Simulation summary

We ran DFT-PBE on Sn2SSe (R-3m) (on the lattice of Pb2SSe) and found that its shear modulus (VRH average) is 25.36 GPa, its modulus of elasticity (Hill average) is 61.64 GPa, its elastic constant C11 is 67.85 GPa, its elastic constant C12 is 17.85 GPa, its elastic constant C13 is 22.83 GPa and its elastic constant C33 is 62.07 GPa. When magnesium hexafluorozirconate (No. 225) (5 GPa) is calculated with DFT-PBE (remark: without LO-TO splitting), the top zone-centre optical mode is 687 cm-1. When cubic TiS2 (Fd-3m) (+2.25% biaxial strain in the (001) plane, other dimensions held) is calculated with PET-OMAD-S+D3(BJ) (machine-learned potential), the strain energy is 6.477 meV per atom and the average in-plane normal stress (+ tensile, − compressive) is 2.592 GPa. We ran PET-OMAD-S (machine-learned potential) on ZrW5N6 (No. 162) (-0.5% uniaxial strain parallel to [1-100]) and found that its atomic volume is 10 Å³/atom. We ran GW (G0W0@PBE) on ordered AlSe0.5S0.5 (No. 160) (constrained to the Ga2SeS lattice) and found that its calculated energy band gap is 2.0 eV. We ran r2SCAN+rVV10 on titanium aluminide (No. 129) and found that its atomic volume is 16 Å³/atom. When ordered KBr0.5I0.5 (No. 123) is calculated with DFT-PBE, the static dielectric constant κ is 12. When Y2TaPO8 (No. 8) is calculated with SevenNet-l3i5 (machine-learned potential), the E_f is -2.8 eV/atom. We ran DFT (LDA) on ordered Cd0.5Zn0.5O (No. 156) and found that its a-axis lattice constant is 3.324 Å, its lattice constant c is 5.583 Å, its crystallographic density D_x is 6.522 g/cm^3 and its mean distance to the closest neighbouring atom is 1.991 Å. When ordered Sc0.5Al0.5N (No. 166) is calculated with PET-OMat-S (machine-learned potential), the energy measured from that of the R-3m ordering with an unlike-pair fraction of 25% is -4.890 meV per atom. When InSe (Pnnm) (on the lattice of InS) is calculated with PET-OMAD-S (machine-learned potential), the compression modulus is 56 GPa. Experimentally, unstrained InSe (3-layer polytype, R3m) has a bulk modulus of 35 GPa (ultrasonic measurement). We ran DFT-PBE on Ru2NiAl (No. 225) (2 GPa) and found that its D(E) averaged from about 0.2 eV below to about 0.2 eV above E_F is 1.112 states/eV per atom and its average v_F is 2.765 10⁵ m/s. When chalcopyrite magnesium silicon arsenide is calculated with DFT-PBEsol (remark: doubtful), the static dielectric constant κ is 13. We ran DFT-PBEsol on SrPbHf2O6 (No. 123) and found that its compression modulus is 178 GPa. We ran HSE06@PBE on sodium metasilicate (No. 36) ((010)-plane biaxial strain: -2.4%) and found that its calculated energy band gap is 5.8 eV. When ordered Ni3Ge0.5Si0.5 (No. 123) (+2% uniaxial strain parallel to [001]) is calculated with PET-OMat-S (machine-learned potential), the atomic volume is 11 Å³/atom. We ran DFT-PBEsol on Fe3Co2 (No. 69) ((100)-plane biaxial strain: -1%) and found that its magnetic moment per atom is 2.1 μ_B/atom. When CsCl-type MgAu (15 GPa) is calculated with AM05, the calculated energy band gap is 0.0 eV. We ran optB86b-vdW on zinc gallium selenide (No. 40) (remark: doubtful: it includes the strain energy of another functional's geometry) and found that its energy relative to the I-4 ordering is 17.00 meV per atom. When CeTi (R-3m) (on the lattice of CeHf) is calculated with DFT-PBEsol, the mean distance to the closest neighbouring atom is 3.171 Å and the ⟨d_NN⟩ (Ti site, 12-fold coordination) is 3.212 Å. We ran DFT-PBE on ordered W0.5Mo0.5O3 (No. 103) ((001)-plane biaxial strain: +1%) and found that its atomic volume is 14 Å³/atom. When ordered GeS0.5Se0.5 (No. 6) (+3% equibiaxial strain in (001), other strain components zero) is calculated with r2SCAN+rVV10, the calculated direct band gap is 1.468 eV. As measured, unstrained GeS0.5Se0.5 (alloy, Pnma) has a smallest direct gap of 1.38 eV (polarised absorption and photoreflectance). We ran MACE-MPA-0 (machine-learned potential) on ordered W0.5Mo0.5N (No. 25) and found that its atomic volume is 10 Å³/atom. We ran DFT (LDA) on HfTi2N3 (No. 164) and found that its D(E) averaged from about 0.2 eV below to about 0.2 eV above E_F is 0.346 states/eV per atom.